vacancy-ordered double perovskite Cs2SnBr6 / revPBE / computed Eg: 1.70 eV
Tl2CeP2S7 (space group P21/c) / revPBE+D3 (remark: D3 may have made this false; it relaxed far from the starting structure) / computed Eg: 0.22 eV
Cs2ZnGe3Se8 (space group P212121) / optB86b-vdW / atomic volume: 29.9 Å³/atom [expt.: volume = 30.14 Å³/atom (293 K, diffraction)]
orthoferrite YbFeO3 (space group Pnma) / B3LYP / ε∞: 5.40
rutile CrO2 (space group P42/mnm) / PBE / length of lattice vector a: 4.444 Å / lattice parameter c: 2.921 Å [expt.: a = 4.41 Å]
olivine-type LiNiPO4 / PBEsol / atomic volume: 9.7 Å³/atom [expt.: volume = 9.81 Å³/atom (diffraction)]
calcite-type FeBO3 (space group R-3c) / r2SCAN0 / atomic volume: 8.8 Å³/atom [expt.: volume = 8.95 Å³/atom (diffraction)]
perovskite SmScO3, crystal structure from r2SCAN with D4 dispersion / r2SCAN / ε∞: 4.47